1. ordered Ga₀.₅Al₀.₅Sb (R3m): HSE06+D3 cell volume per atom 28 Å^3/atom
2. BiGeSbO6 (P312): r²SCAN cell volume per atom 13 Å^3/atom
3. Ta₈Ir₈Ca₁₅NaO₄₈ (P1): r²SCAN cell volume per atom 12 Å^3/atom
4. Ca₂LaZn₂Si₂O₁₂As (I4₁/acd): r²SCAN cell volume per atom 12 Å^3/atom
5. PtZn₂O₄ (Imma): HSE cell volume per atom 11 Å^3/atom
6. TaO₅N (Immm): HSE cell volume per atom 19 Å^3/atom
7. Lu₂W₃O₁₂ (lutetium tungstate) (Pbcn): r²SCAN cell volume per atom 20 Å^3/atom
8. Sc₂CaBaO₅ (P4/mmm): HSE cell volume per atom 14 Å^3/atom
9. Sc₂₁RbSe₃₀ (C2/m): r²SCAN cell volume per atom 26 Å^3/atom
10. Ni₄CuO₅ (C2/m): r²SCAN+U cell volume per atom 9 Å^3/atom
11. GaNa₃O₃ (C2/m): r²SCAN cell volume per atom 13 Å^3/atom
12. GaIr₄Sc₅ (Pmma): r²SCAN cell volume per atom 17 Å^3/atom
13. WO₂F₂ (tungsten difluoride dioxide) (R3c): r²SCAN+rVV10 cell volume per atom 14 Å^3/atom
14. Sr₅GdYAlB₆NO₁₇ (P1): r²SCAN cell volume per atom 12 Å^3/atom
15. Ag2S (Pn-3m): HSE cell volume per atom 27 Å^3/atom [expt.: Ag2S (P21/c): volume = 18.95 Å³/atom (diffraction)]
16. K2Ba3Zr2Nb14O23F2 (I4/mmm): r²SCAN cell volume per atom 14 Å^3/atom
17. double perovskite PtMgLa₂O₆: r²SCAN cell volume per atom 12 Å^3/atom
18. Ti₁₀O₉ (C2/m): r²SCAN cell volume per atom 11 Å^3/atom
19. Bi2Te3-type In2Te3 (R-3m): r²SCAN+rVV10 cell volume per atom 31 Å^3/atom [expt.: In2Te3 (F-43m): volume = 35.18 Å³/atom (diffraction)]
20. BiSb3Te6 (R3m): r²SCAN+rVV10 cell volume per atom 33 Å^3/atom
21. CuScSb (P6̄m2): r²SCAN cell volume per atom 20 Å^3/atom
22. Ti2GeO6 (C2/m): r²SCAN+U cell volume per atom 11 Å^3/atom
23. Cr₉CoCa₁₀O₄₀ (I4̄m2): r²SCAN+U cell volume per atom 14 Å^3/atom
24. Ba₇Na₂Si₂S₇ (P31m): r²SCAN cell volume per atom 31 Å^3/atom
25. Y20Hf9N32 (R32): HSE cell volume per atom 14 Å^3/atom
26. Ir₃Os (Pm3̄m): r²SCAN+rVV10 cell volume per atom 14 Å^3/atom
27. Mo₂KO₅ (P1̄): r²SCANh cell volume per atom 13 Å^3/atom
28. Al₂MgSi₁₀O₂₄ (P1): r²SCAN cell volume per atom 18 Å^3/atom
29. InAu (Fm3̄m): r²SCAN cell volume per atom 23 Å^3/atom
30. HP-bismuth oxide (P31c): HSE cell volume per atom 16 Å^3/atom [expt.: Bi2O3 (P-421c): volume = 16.91 Å³/atom (diffraction)]
31. Zr4CN3 (P63/mmc): r²SCAN cell volume per atom 12 Å^3/atom
32. Cu₂AgBa₃S₃F₃ (Pmmn): r²SCAN cell volume per atom 20 Å^3/atom